| crystal | symmetry | functional | compression modulus [GPa] | experiment |
|---|---|---|---|---|
| trigonal ZnMnSnF₆ | P3̄1c | r2SCAN+U | 71 | - |
| hexagonal AgCrS₂ | P6₃/mmc | DFT-r2SCAN | 77 | - |
| Sr3Cu4Ga2 | C2/m | DFT-r2SCAN | 50 | - |
| tetragonal Pt₁₂Zn₃Ge | P4/mmm | DFT-r2SCAN | 235 | - |
| tetragonal AlAsO₄ | I4̄ | DFT-r2SCAN | 23 | AlAsO4 (low-quartz type, P3121): bulk modulus = 36 GPa (single crystal, single-crystal X-ray diffraction in diamond-anvil cell) |
| hexagonal Ca₂Pd₆As₃ | P6̄2m | DFT-r2SCAN | 107 | - |
| monoclinic La₆PtSe₅ | C2/m | r2SCAN+rVV10 | 71 | - |
| orthorhombic Sr₂Pd₂Ga | Immm | DFT-r2SCAN | 53 | - |
| monoclinic Ba₈In₂Sn | C2/m | DFT-r2SCAN | 15 | - |
| Pr3Au3Sb4 | I-43d | r2SCAN+rVV10 | 85 | - |
| hexagonal Ti₂PdAuAl₂ | P6̄m2 | DFT-r2SCAN | 144 | - |
| Sc3Pd4Al2 | P-3m1 | DFT-r2SCAN | 118 | - |
| hexagonal BaScZn₄ | P6/mmm | DFT-r2SCAN | 54 | - |
| Zr6Ti4Al3Sb3 | P-62m | DFT-r2SCAN | 117 | - |
| AgAu2SnTe4 | I-42m | r2SCAN+rVV10 | 55 | - |
| hexagonal Ba₃GaN₃ | P6₃/m | DFT-r2SCAN | 45 | - |
| cubic ScPdAgGa | F4̄3m | DFT-r2SCAN | 120 | - |
| monoclinic ZrSnSe₃ | C2/m | r2SCAN+rVV10 | 30 | - |
| monoclinic AgMg₂WO₆ | P2₁/c | DFT-r2SCAN | 137 | - |
| tetragonal VCrCo₂ | P4/mmm | DFT-r2SCAN | 200 | - |
| Sr3InGa3 | C2/m | DFT-r2SCAN | 37 | - |
| β1-NiZn | P4/mmm | DFT-r2SCAN | 171 | - |
| PdAl3 | P21/m | DFT-r2SCAN | 113 | - |
| tetragonal Ba₃MgZn₂ | P4/mmm | DFT-r2SCAN | 20 | - |